DFT results

## GaFe₃La₂Ba₄O₁₂F₂ in Pmma
r2SCAN+U results
volume: 14.2 Å³/atom

## ReNaN₂ in P6̄m2
r²SCAN results
volume: 10.5 Å³/atom

## Nb₃AsS₃ in P6₃/m
r²SCAN results
volume: 20.3 Å³/atom

## InSiO₃ in C2/c
r²SCAN results
volume: 12.7 Å³/atom

## Mg₃La₂Li₉As₇ in P6̄
r2SCAN+rVV10 results
volume: 19.0 Å³/atom

## Cu₂AgO₄ in C2/m
r²SCAN results
volume: 11.6 Å³/atom

## TaLiSiO₅ in Pnma
r²SCAN results
volume: 11.5 Å³/atom
expt.: TaLiSiO5 (P21/c): volume = 11.91 Å³/atom (diffraction)

## Ni₂Al₂O₉As₂ in P2₁/m
r2SCAN+U results
volume: 11.2 Å³/atom

## RuVSi in Pnma
r²SCAN results
volume: 13.7 Å³/atom

## HfSb2 in P4/nmm
r2SCAN+rVV10 results
volume: 23.9 Å³/atom
expt.: HfSb2 (Pnnm): volume = 24.00 Å³/atom (diffraction)

## AlAgSiO₄ in P6₃
HSE06 results
volume: 18.4 Å³/atom

## PaB2C in Pmma
r²SCAN results
volume: 11.3 Å³/atom

## Al₄Mn₃Si₃ in Im3̄m
r²SCAN results
volume: 15.0 Å³/atom

## ThMnBi₂₁Pb₅Te₂₀Se₄S₄ in Cm
r2SCAN+rVV10 results
volume: 32.9 Å³/atom

## InMoNb₂ in I4/mmm
r²SCAN results
volume: 19.4 Å³/atom

## W3MoN6 in P63/mcm
PBEsol results
volume: 10.6 Å³/atom